Relaxed structures from a DFT study of interstitial Fe in LiNbO3 (R3c)

They can include metastable forms and reference structures, such as a clean host or a free molecule. Learned potentials proposed many of the starting structures, and made any amorphous part.

A periodic cell (FeLi38Nb38O114, charge +4, atomic moments summing to 2 μB), relaxed in r2SCAN:
191
Lattice="7.7065 10.3818 4.6279 12.8441 -1.4831 -4.6279 -5.1376 11.8649 -4.6279" pbc="T T T"
Li 7.711 10.377 -9.239
O 8.39 8.96 -7.69
O 6.141 10.514 -7.684
O 8.624 11.703 -7.668
Li 5.143 8.905 -6.997
Li 10.25 8.889 -6.951
Li 7.68 13.352 -6.939
Nb 7.752 10.424 -6.278
Nb 10.286 5.908 -6.241
Nb 2.568 10.411 -6.236
Nb 10.243 14.816 -6.231
O 12.224 3.049 -5.38
O 9.305 4.555 -5.35
O 6.84 5.746 -5.362
O 11.978 5.737 -5.374
O 4.476 7.474 -5.378
O 9.606 7.461 -5.361
O 1.564 9.035 -5.378
O 6.741 9.017 -5.371
O 11.843 9.01 -5.376
O -0.904 10.225 -5.373
O 4.25 10.218 -5.375
O 9.394 10.188 -5.365
O 1.88 11.946 -5.361
O 7.037 11.918 -5.367
O 12.161 11.909 -5.362
O 4.144 13.465 -5.353
O 9.299 13.473 -5.354
O 6.823 14.628 -5.374
O 11.944 14.66 -5.396
O 9.604 16.368 -5.333
O 11.848 17.927 -5.334
Li 2.57 7.413 -5.138
Li 10.255 2.919 -4.656
Li 7.747 7.383 -4.667
Li 12.814 7.405 -4.673
Li 0.007 11.913 -4.667
Li 5.129 11.877 -4.631
Li 10.271 11.861 -4.611
Li 7.708 16.309 -4.635
Li 12.846 16.315 -4.635
Nb 12.787 4.364 -3.97
Nb 5.265 8.929 -4.025
Nb -0.091 8.992 -4.025
Nb 10.262 -0.006 -3.931
Nb 7.727 4.443 -3.925
Nb 10.298 8.858 -3.949
Nb 7.688 13.348 -3.909
Nb -2.547 13.384 -3.948
Nb 2.562 13.365 -3.924
Nb 12.848 13.36 -3.932
Nb 10.275 17.795 -3.859
Nb 15.42 17.778 -3.909
O 8.593 -0.177 -3.057
O 10.95 1.554 -3.078
O 3.565 3.08 -3.056
O 13.841 3.079 -3.055
O 13.78 5.943 -3.145
O 3.334 5.954 -3.101
O 0.922 7.482 -3.1
O 11.317 7.497 -3.086
O -1.683 8.721 -3.057
O 8.601 8.71 -3.061
O 13.73 8.72 -3.055
O 3.451 8.808 -3.099
O 5.826 10.443 -3.057
O -1.568 11.99 -3.061
O 8.705 11.982 -3.061
O 13.855 11.986 -3.077
O 11.175 13.152 -3.057
O -1.876 14.947 -3.086
O 13.532 14.892 -3.058
O 6.132 16.427 -3.057
O 3.453 17.602 -3.077
O 5.825 1.546 -3.036
O 8.718 3.086 -3.048
O 6.046 4.25 -3.049
O 11.194 4.308 -3.02
O 8.38 5.994 -3.04
O 6.096 7.543 -3.04
O 0.694 10.403 -3.039
O 10.963 10.407 -3.041
O 16.116 10.4 -3.022
O 3.571 12.007 -3.049
O 0.894 13.157 -3.039
O 6.023 13.169 -3.037
O 16.297 13.153 -3.047
O 3.242 14.903 -3.048
O 8.382 14.885 -3.049
O 0.949 16.437 -3.022
O 11.268 16.43 -3.015
O 16.41 16.427 -3.037
O 8.597 17.62 -3.015
O 13.744 17.611 -3.048
O 10.962 19.337 -3.016
Li -0.089 5.896 -2.38
Li 5.213 5.871 -2.383
Li 2.584 10.476 -2.382
Li 10.28 14.821 -2.367
Li 7.697 19.279 -2.369
Li 7.712 1.49 -2.316
Li 10.281 5.931 -2.29
Li 7.712 10.408 -2.324
Li 12.862 10.401 -2.311
Li -0.002 14.834 -2.291
Li 5.128 14.83 -2.317
Li 15.418 14.822 -2.316
Nb 2.569 7.414 -2.154
Li 15.413 5.931 -1.87
Nb 10.292 11.801 -1.65
Nb 5.078 20.778 -1.65
Nb 0.018 2.912 -1.648
Nb 10.271 2.944 -1.603
Nb 5.153 2.985 -1.611
Nb 12.85 7.449 -1.601
Nb 18.01 7.391 -1.602
Nb 7.744 7.457 -1.65
Nb -0.054 11.875 -1.649
Nb 5.114 11.866 -1.612
Nb 15.397 11.877 -1.601
Nb 2.589 16.319 -1.602
Nb 7.68 16.295 -1.607
Nb 12.873 16.297 -1.607
O 6.659 6.096 -0.754
O 11.864 6.054 -0.767
O 17.296 8.943 -0.767
O 1.668 11.615 -0.754
O 9.374 16.114 -0.75
O 1.893 0.073 -0.736
O 4.148 1.62 -0.733
O 1.688 2.783 -0.747
O 6.817 2.811 -0.723
O 4.456 4.536 -0.746
O 9.61 4.507 -0.748
O 9.373 7.241 -0.735
O 14.514 7.227 -0.705
O 12.159 8.938 -0.725
O 7.022 8.968 -0.748
O 4.12 10.488 -0.745
O 9.267 10.499 -0.736
O 14.397 10.505 -0.746
O 19.569 10.507 -0.734
O 6.799 11.679 -0.735
O 11.944 11.675 -0.74
O 17.082 11.668 -0.749
O 4.433 13.394 -0.722
O 9.579 13.382 -0.744
O 14.73 13.408 -0.726
O 6.696 14.932 -0.733
O 11.864 14.938 -0.746
O 1.566 14.964 -0.749
O 4.249 16.133 -0.727
O 7.006 17.849 -0.747
O 1.901 17.872 -0.745
O 4.141 19.412 -0.739
O 1.664 20.594 -0.726
O 1.727 6.163 -0.639
O 4.075 7.311 -0.639
O 1.906 8.77 -0.639
Li 2.594 4.426 -0.046
Li 7.757 4.45 -0.017
Li 5.145 8.929 -0.047
Li 10.276 8.902 0.018
Li 15.411 8.897 -0.007
Li 7.661 13.327 -0.038
Li 12.86 13.347 -0.002
Li 2.542 13.389 -0.017
Li 5.13 17.783 -0.003
Fe 2.569 7.415 0.46
Nb 10.238 14.702 0.604
Nb 5.239 5.924 0.657
Nb 10.285 5.92 0.696
Nb 7.661 10.38 0.679
Nb 12.855 10.396 0.719
Nb 2.526 10.472 0.657
Nb 5.124 14.815 0.704
O 3.376 5.994 1.483
O 3.396 8.823 1.483
O 5.974 10.18 1.542
O 5.828 7.479 1.572
O 10.942 7.475 1.571
O 8.672 9.032 1.588
O 13.839 9.027 1.58
O 11.164 10.199 1.568
O 8.381 11.926 1.565
O 6.139 13.475 1.59
O 8.624 14.678 1.591
O 5.798 16.368 1.578
Li 7.717 7.389 2.317
Li 10.296 11.846 2.305
Li 5.136 11.86 2.338

A periodic cell (FeLi38Nb38O114, charge -2, atomic moments summing to 3.9 μB), relaxed in r2SCAN:
191
Lattice="7.7065 10.3818 4.6279 12.8441 -1.4831 -4.6279 -5.1376 11.8649 -4.6279" pbc="T T T"
O 8.413 8.962 -7.676
O 6.146 10.497 -7.678
O 8.612 11.708 -7.679
Li 5.16 8.908 -6.947
Li 10.284 8.908 -6.937
Li 7.714 13.358 -6.929
Nb 10.272 5.93 -6.257
Nb 2.576 10.422 -6.252
Nb 7.715 10.403 -6.275
Nb 10.275 14.842 -6.246
O 9.3 4.559 -5.366
O 6.84 5.756 -5.368
O 11.939 5.757 -5.359
O 4.464 7.477 -5.365
O 9.59 7.47 -5.371
O 1.575 9.03 -5.376
O 6.747 9.011 -5.363
O 11.84 9.039 -5.381
O -0.892 10.213 -5.38
O 9.391 10.207 -5.358
O 1.876 11.944 -5.366
O 7.027 11.929 -5.364
O 12.14 11.932 -5.374
O 4.149 13.483 -5.366
O 9.29 13.478 -5.361
O 11.955 14.666 -5.374
O 12.145 3.012 -5.334
O 4.241 10.216 -5.343
O 6.824 14.655 -5.348
O 9.603 16.372 -5.314
O 11.861 17.921 -5.3
Li 2.567 7.417 -4.803
Li 12.764 7.435 -4.663
Li 10.281 2.965 -4.614
Li 7.731 7.392 -4.619
Li 0.002 11.88 -4.634
Li 5.141 11.886 -4.634
Li 10.271 11.868 -4.632
Li 7.709 16.314 -4.622
Li 12.853 16.316 -4.621
Nb 10.309 0.023 -3.953
Nb 7.71 4.396 -3.962
Nb 12.879 4.412 -3.994
Nb -0.018 8.926 -3.971
Nb 5.214 8.923 -3.994
Nb 10.273 8.899 -3.943
Nb 7.701 13.343 -3.925
Nb 12.85 13.34 -3.944
Nb -2.561 13.374 -3.944
Nb 2.588 13.362 -3.944
Nb 15.419 17.808 -3.931
Nb 10.283 17.802 -3.848
O 3.568 3.048 -3.061
O 8.709 3.069 -3.05
O 6.031 4.254 -3.061
O 8.384 5.967 -3.07
O 0.955 7.511 -3.119
O 11.27 7.53 -3.06
O -1.682 8.728 -3.057
O 8.601 8.713 -3.057
O 3.494 8.783 -3.054
O 0.676 10.449 -3.071
O 5.848 10.461 -3.058
O -1.577 11.997 -3.067
O 3.558 11.987 -3.05
O 8.692 11.973 -3.057
O 0.898 13.179 -3.059
O 11.153 13.167 -3.054
O 16.298 13.163 -3.05
O -1.872 14.914 -3.062
O 6.131 16.432 -3.054
O 16.399 16.424 -3.053
O 8.619 -0.2 -3.041
O 5.839 1.522 -3.045
O 10.975 1.538 -3.033
O 13.837 3.074 -3.031
O 11.183 4.272 -3.022
O 3.255 5.934 -3.043
O 13.594 6.027 -3.036
O 6.125 7.518 -3.037
O 13.713 8.733 -3.031
O 10.965 10.423 -3.039
O 16.067 10.416 -3.017
O 13.805 11.981 -3.03
O 6.029 13.175 -3.04
O 3.258 14.894 -3.048
O 8.39 14.889 -3.049
O 13.511 14.89 -3.042
O 0.984 16.437 -3.03
O 11.256 16.42 -3.007
O 3.473 17.618 -3.026
O 8.59 17.635 -3.021
O 13.745 17.625 -3.043
O 10.987 19.334 -3.009
Li 7.73 1.476 -2.319
Li 0.003 5.924 -2.327
Li 5.152 5.912 -2.323
Li 10.283 5.921 -2.33
Li 2.552 10.401 -2.348
Li 7.717 10.371 -2.304
Li 12.844 10.371 -2.303
Li 0.007 14.844 -2.32
Li 5.129 14.834 -2.309
Li 10.269 14.817 -2.325
Li 15.408 14.799 -2.312
Li 7.706 19.293 -2.315
Li 15.444 5.913 -1.86
Nb 2.609 7.43 -1.908
Nb 0.004 2.976 -1.663
Nb 7.701 7.389 -1.656
Nb 15.435 11.79 -1.665
Nb 5.142 2.967 -1.625
Nb 10.303 3.002 -1.628
Nb 12.85 7.407 -1.615
Nb 17.981 7.423 -1.614
Nb 5.131 11.842 -1.617
Nb -0.001 11.883 -1.635
Nb 10.294 11.855 -1.648
Nb 2.533 16.32 -1.632
Nb 7.684 16.305 -1.614
Nb 12.875 16.303 -1.61
Nb 5.125 20.772 -1.629
O 7.035 8.937 -0.751
O 1.724 8.98 -0.808
O 14.756 13.394 -0.754
O 9.374 16.125 -0.751
O 1.879 0.055 -0.736
O 4.147 1.596 -0.746
O 1.679 2.781 -0.749
O 6.814 2.799 -0.734
O 4.445 4.49 -0.728
O 9.579 4.507 -0.725
O 6.727 6.023 -0.723
O 11.859 6.04 -0.74
O 1.573 6.069 -0.717
O 4.294 7.247 -0.733
O 9.382 7.218 -0.734
O 14.521 7.231 -0.687
O 12.154 8.948 -0.728
O 17.293 8.949 -0.737
O 4.134 10.472 -0.739
O 9.266 10.497 -0.737
O 14.407 10.484 -0.72
O 19.549 10.497 -0.737
O 1.669 11.712 -0.743
O 6.799 11.676 -0.723
O 11.948 11.689 -0.726
O 17.085 11.682 -0.708
O 4.449 13.386 -0.732
O 9.559 13.385 -0.735
O 1.575 14.938 -0.721
O 6.709 14.934 -0.736
O 11.871 14.955 -0.715
O 4.23 16.112 -0.732
O 1.886 17.854 -0.718
O 6.997 17.853 -0.749
O 4.152 19.394 -0.74
O 1.686 20.579 -0.725
Li 2.562 4.442 -0.053
Li 7.707 4.449 0.018
Li 5.199 8.905 -0.038
Li 10.274 8.894 -0.012
Li 15.418 8.902 0.002
Li 2.576 13.323 0.011
Li 7.683 13.332 0.01
Li 12.882 13.328 -0.024
Li 5.119 17.784 -0.008
Fe 2.538 7.564 0.471
Nb 2.494 10.302 0.61
Nb 10.269 14.745 0.636
Nb 10.271 5.946 0.69
Nb 5.154 5.978 0.66
Nb 7.722 10.359 0.679
Nb 12.847 10.376 0.696
Nb 5.117 14.838 0.686
O 3.4 5.843 1.577
O 5.863 7.451 1.612
O 10.971 7.474 1.573
O 3.571 8.913 1.617
O 8.701 8.993 1.579
O 13.833 9.011 1.587
O 6.028 10.177 1.569
O 11.158 10.201 1.578
O 8.385 11.895 1.588
O 6.116 13.463 1.575
O 8.58 14.648 1.593
O 5.826 16.37 1.57
Li 7.717 7.408 2.337
Li 5.121 11.841 2.284
Li 10.277 11.854 2.314
Li 7.699 10.391 4.62

A periodic cell (FeLi38Nb38O114, charge -1, atomic moments summing to 1.1 μB), relaxed in r2SCAN:
191
Lattice="7.7065 10.3818 4.6279 12.8441 -1.4831 -4.6279 -5.1376 11.8649 -4.6279" pbc="T T T"
O 8.405 8.961 -7.679
O 6.144 10.5 -7.687
O 8.604 11.7 -7.679
Li 5.161 8.905 -6.944
Li 10.277 8.905 -6.939
Li 7.706 13.354 -6.935
Nb 10.271 5.926 -6.254
Nb 7.722 10.4 -6.258
Nb 2.584 10.405 -6.243
Nb 10.271 14.831 -6.244
O 9.3 4.563 -5.363
O 6.836 5.751 -5.371
O 11.937 5.76 -5.357
O 4.461 7.469 -5.367
O 9.593 7.476 -5.374
O 1.578 9.036 -5.38
O 6.729 9.017 -5.378
O 11.836 9.04 -5.38
O -0.89 10.213 -5.382
O 4.267 10.227 -5.377
O 9.383 10.214 -5.367
O 1.885 11.936 -5.368
O 7.024 11.925 -5.367
O 12.142 11.934 -5.379
O 4.144 13.484 -5.368
O 9.29 13.471 -5.358
O 6.82 14.647 -5.352
O 11.958 14.667 -5.385
O 12.15 3.011 -5.344
O 9.606 16.365 -5.315
O 11.864 17.914 -5.295
Li 2.562 7.407 -4.803
Li 12.77 7.435 -4.668
Li 10.279 2.963 -4.633
Li 7.722 7.398 -4.63
Li 0.003 11.88 -4.631
Li 5.14 11.887 -4.631
Li 10.272 11.866 -4.622
Li 7.709 16.317 -4.634
Li 12.86 16.306 -4.634
Nb 7.699 4.398 -3.957
Nb 12.874 4.416 -3.984
Nb -0.027 8.927 -3.963
Nb 5.19 8.907 -3.972
Nb 10.301 0.011 -3.939
Nb 10.277 8.882 -3.938
Nb 12.844 13.341 -3.938
Nb -2.563 13.366 -3.94
Nb 2.586 13.358 -3.94
Nb 7.705 13.35 -3.922
Nb 15.416 17.806 -3.929
Nb 10.285 17.795 -3.844
O 8.609 -0.182 -3.06
O 3.563 3.044 -3.053
O 8.71 3.074 -3.051
O 6.025 4.256 -3.053
O 3.255 5.926 -3.06
O 8.377 5.973 -3.067
O 0.95 7.515 -3.123
O 6.122 7.532 -3.061
O 11.265 7.526 -3.055
O -1.684 8.73 -3.061
O 8.593 8.716 -3.067
O 3.469 8.793 -3.105
O 10.962 10.43 -3.055
O 0.674 10.452 -3.072
O -1.582 11.995 -3.062
O 3.562 11.986 -3.053
O 8.694 11.972 -3.057
O 0.897 13.176 -3.062
O 11.162 13.169 -3.059
O 16.299 13.17 -3.062
O -1.875 14.912 -3.065
O 3.258 14.893 -3.054
O 13.52 14.891 -3.056
O 0.989 16.45 -3.05
O 6.133 16.424 -3.057
O 16.402 16.427 -3.055
O 3.47 17.618 -3.054
O 5.826 1.531 -3.04
O 10.976 1.537 -3.04
O 13.846 3.075 -3.041
O 11.187 4.273 -3.027
O 13.603 6.015 -3.034
O 13.706 8.721 -3.028
O 5.833 10.445 -3.047
O 16.062 10.42 -3.019
O 13.811 11.99 -3.045
O 6.03 13.165 -3.043
O 8.39 14.888 -3.046
O 11.255 16.41 -3.005
O 8.591 17.632 -3.016
O 13.745 17.62 -3.041
O 10.989 19.333 -3.011
Li 2.544 10.399 -2.351
Li 7.72 1.483 -2.316
Li 0.012 5.918 -2.337
Li 5.147 5.921 -2.315
Li 10.285 5.915 -2.33
Li 7.711 10.371 -2.306
Li 12.851 10.372 -2.311
Li 0.008 14.847 -2.326
Li 5.133 14.826 -2.311
Li 10.27 14.811 -2.315
Li 15.41 14.806 -2.31
Li 7.703 19.293 -2.318
Li 15.431 5.906 -1.864
Nb 2.6 7.42 -1.895
Nb 15.449 11.786 -1.662
Nb 0.005 2.97 -1.648
Nb 5.139 2.971 -1.617
Nb 10.297 2.996 -1.629
Nb 7.726 7.386 -1.638
Nb 12.864 7.42 -1.614
Nb 17.978 7.413 -1.602
Nb 5.133 11.848 -1.615
Nb 10.281 11.838 -1.638
Nb -0.002 11.883 -1.63
Nb 2.552 16.319 -1.63
Nb 7.691 16.305 -1.605
Nb 12.868 16.301 -1.613
Nb 5.125 20.768 -1.626
O 7.043 8.939 -0.752
O 1.73 8.989 -0.817
O 9.57 13.384 -0.754
O 14.763 13.396 -0.75
O 6.999 17.855 -0.752
O 1.884 0.059 -0.738
O 4.145 1.603 -0.736
O 1.676 2.784 -0.746
O 6.813 2.796 -0.735
O 4.444 4.501 -0.732
O 9.583 4.516 -0.735
O 6.725 6.04 -0.739
O 11.852 6.046 -0.742
O 1.57 6.079 -0.72
O 9.393 7.237 -0.746
O 14.526 7.224 -0.684
O 4.303 7.264 -0.745
O 17.295 8.948 -0.732
O 12.156 8.95 -0.72
O 4.137 10.479 -0.733
O 9.282 10.487 -0.738
O 14.409 10.5 -0.722
O 19.556 10.495 -0.742
O 1.667 11.714 -0.743
O 6.805 11.672 -0.73
O 11.945 11.684 -0.73
O 17.11 11.686 -0.728
O 4.449 13.392 -0.737
O 1.573 14.948 -0.745
O 6.706 14.936 -0.739
O 11.872 14.943 -0.724
O 4.239 16.126 -0.746
O 9.374 16.12 -0.748
O 1.892 17.856 -0.73
O 4.155 19.396 -0.738
O 1.69 20.577 -0.729
Li 2.562 4.443 -0.045
Li 7.707 4.452 0.01
Li 5.195 8.912 -0.035
Li 10.284 8.893 0.005
Li 15.417 8.906 -0.008
Li 2.577 13.325 -0.003
Li 7.692 13.332 0.002
Li 12.882 13.323 -0.015
Li 5.123 17.787 -0.002
Fe 2.557 7.593 0.469
Nb 2.497 10.299 0.605
Nb 10.28 14.747 0.647
Nb 10.288 5.93 0.692
Nb 5.143 5.975 0.671
Nb 7.707 10.362 0.69
Nb 12.848 10.376 0.7
Nb 5.124 14.83 0.69
O 3.402 5.851 1.571
O 5.858 7.458 1.602
O 10.96 7.472 1.575
O 3.574 8.924 1.629
O 8.699 9 1.579
O 13.848 9.02 1.58
O 6.028 10.183 1.574
O 11.161 10.198 1.577
O 8.391 11.898 1.574
O 6.12 13.463 1.569
O 8.591 14.639 1.586
O 5.823 16.368 1.572
Li 7.72 7.404 2.332
Li 5.114 11.844 2.288
Li 10.277 11.844 2.319
Li 7.706 10.384 4.624

A periodic cell (FeLi38Nb38O114, charge +1, atomic moments summing to 3 μB), relaxed in r2SCAN:
191
Lattice="7.7065 10.3818 4.6279 12.8441 -1.4831 -4.6279 -5.1376 11.8649 -4.6279" pbc="T T T"
Li 7.692 10.377 -8.823
O 8.373 8.949 -7.634
O 6.131 10.491 -7.604
O 8.607 11.669 -7.62
Li 5.134 8.896 -6.926
Li 10.273 8.911 -6.947
Li 7.718 13.345 -6.922
Nb 10.277 5.943 -6.23
Nb 2.574 10.387 -6.234
Nb 7.698 10.378 -6.15
Nb 10.268 14.835 -6.229
O 12.134 2.999 -5.354
O 9.284 4.579 -5.365
O 11.954 5.748 -5.363
O 6.812 5.756 -5.363
O 4.448 7.477 -5.362
O 9.596 7.477 -5.353
O 1.566 9.023 -5.363
O 11.85 9.016 -5.363
O -0.898 10.223 -5.357
O 4.241 10.195 -5.353
O 1.884 11.926 -5.362
O 12.161 11.929 -5.363
O 4.146 13.474 -5.361
O 9.275 13.477 -5.357
O 6.82 14.667 -5.353
O 11.948 14.657 -5.363
O 9.593 16.381 -5.359
O 6.72 8.995 -5.317
O 9.396 10.212 -5.331
O 7.009 11.929 -5.323
O 11.874 17.904 -5.348
Li 10.272 2.995 -4.59
Li 2.563 7.421 -4.624
Li 7.711 7.404 -4.62
Li 12.839 7.41 -4.621
Li -0.007 11.874 -4.613
Li 5.125 11.867 -4.624
Li 10.277 11.876 -4.63
Li 7.707 16.324 -4.619
Li 12.844 16.304 -4.604
Nb 10.305 -0.006 -3.904
Nb 7.697 4.426 -3.934
Nb 12.844 4.447 -3.92
Nb 0.003 8.899 -3.921
Nb 5.123 8.889 -3.907
Nb 10.288 8.898 -3.91
Nb -2.596 13.369 -3.933
Nb 2.554 13.365 -3.935
Nb 7.704 13.37 -3.906
Nb 12.859 13.355 -3.932
Nb 10.261 17.8 -3.909
Nb 15.416 17.802 -3.923
O 3.567 3.084 -3.056
O 8.707 3.085 -3.05
O 8.386 5.992 -3.052
O -1.68 8.724 -3.052
O 8.604 8.717 -3.051
O 0.682 10.441 -3.051
O 5.808 10.443 -3.057
O 16.116 10.451 -3.082
O -1.576 11.991 -3.067
O 3.56 11.992 -3.057
O 8.705 12.001 -3.051
O 6.021 13.193 -3.051
O 16.285 13.187 -3.06
O 13.527 14.896 -3.054
O 16.4 16.444 -3.053
O 3.451 17.626 -3.055
O 13.734 17.626 -3.059
O 8.612 -0.192 -3.047
O 5.831 1.544 -3.049
O 10.981 1.534 -3.024
O 13.837 3.084 -3.048
O 6.03 4.267 -3.044
O 11.166 4.27 -3.05
O 3.253 5.988 -3.044
O 13.529 5.988 -3.047
O 0.985 7.53 -3.044
O 6.114 7.52 -3.044
O 11.284 7.531 -3.041
O 3.441 8.716 -3.04
O 13.752 8.723 -3.041
O 10.978 10.443 -3.047
O 13.832 11.991 -3.042
O 0.891 13.177 -3.048
O 11.166 13.179 -3.049
O -1.896 14.89 -3.047
O 3.242 14.902 -3.05
O 8.396 14.912 -3.038
O 0.982 16.441 -3.047
O 6.126 16.448 -3.046
O 11.263 16.439 -3.045
O 8.588 17.634 -3.043
O 10.962 19.337 -3.049
Li 7.703 10.387 -2.419
Li 7.718 1.476 -2.339
Li -0.004 5.933 -2.317
Li 5.132 5.922 -2.308
Li 10.284 5.928 -2.318
Li 15.401 5.935 -2.312
Li 2.555 10.384 -2.32
Li 12.854 10.381 -2.307
Li -0.013 14.829 -2.309
Li 5.129 14.846 -2.326
Li 10.275 14.848 -2.307
Li 15.408 14.843 -2.298
Li 7.702 19.29 -2.309
Nb -0.025 2.981 -1.645
Nb 5.128 2.95 -1.61
Nb 10.283 2.964 -1.606
Nb 2.558 7.403 -1.614
Nb 7.715 7.375 -1.64
Nb 12.852 7.415 -1.605
Nb 17.965 7.368 -1.63
Nb -0.022 11.867 -1.621
Nb 5.096 11.883 -1.639
Nb 10.31 11.9 -1.639
Nb 15.427 11.863 -1.635
Nb 2.545 16.336 -1.626
Nb 7.705 16.327 -1.604
Nb 12.845 16.322 -1.609
Nb 5.152 20.756 -1.619
O 6.987 8.95 -0.777
O 17.285 8.96 -0.771
O 9.308 10.487 -0.777
O 6.818 11.722 -0.792
O 1.789 0.028 -0.733
O 4.133 1.587 -0.744
O 1.676 2.76 -0.739
O 6.81 2.793 -0.732
O 4.451 4.502 -0.727
O 9.593 4.518 -0.736
O 1.563 6.04 -0.743
O 6.712 6.046 -0.733
O 11.852 6.061 -0.726
O 4.237 7.228 -0.735
O 9.375 7.248 -0.733
O 14.539 7.233 -0.743
O 1.884 8.947 -0.724
O 12.178 8.963 -0.733
O 19.662 10.365 -0.671
O 4.149 10.505 -0.743
O 14.447 10.514 -0.736
O 1.666 11.677 -0.741
O 11.963 11.695 -0.738
O 17.132 11.724 -0.695
O 4.435 13.416 -0.749
O 9.589 13.4 -0.727
O 14.74 13.412 -0.737
O 1.574 14.964 -0.736
O 6.702 14.97 -0.741
O 11.851 14.954 -0.737
O 9.377 16.138 -0.721
O 4.235 16.157 -0.74
O 1.873 17.883 -0.75
O 7.015 17.874 -0.74
O 4.137 19.408 -0.742
O 1.701 20.677 -0.743
Li 2.552 4.43 -0.016
Li 7.706 4.448 -0.001
Li 5.108 8.888 -0.022
Li 10.299 8.894 -0.001
Li 15.416 8.903 0.012
Li 2.552 13.349 -0.017
Li 7.689 13.372 -0.016
Li 12.857 13.352 0.006
Li 5.14 17.824 0.004
Nb 7.714 10.379 0.49
Nb 5.12 5.931 0.692
Nb 10.267 5.927 0.696
Nb 2.556 10.374 0.677
Nb 12.847 10.383 0.706
Nb 10.284 14.831 0.7
Nb 5.102 14.886 0.665
O 6.119 13.468 1.52
O 3.461 5.764 1.583
O 5.825 7.489 1.571
O 10.931 7.494 1.572
O 3.59 9.025 1.567
O 13.838 9.022 1.576
O 8.652 9.095 1.6
O 11.166 10.215 1.582
O 6.093 10.271 1.612
O 8.334 11.866 1.59
O 8.612 14.641 1.595
O 5.823 16.376 1.576
Li 7.719 7.425 2.289
Li 10.254 11.887 2.295
Fe 5.192 11.956 2.483
Li 7.741 10.365 2.995
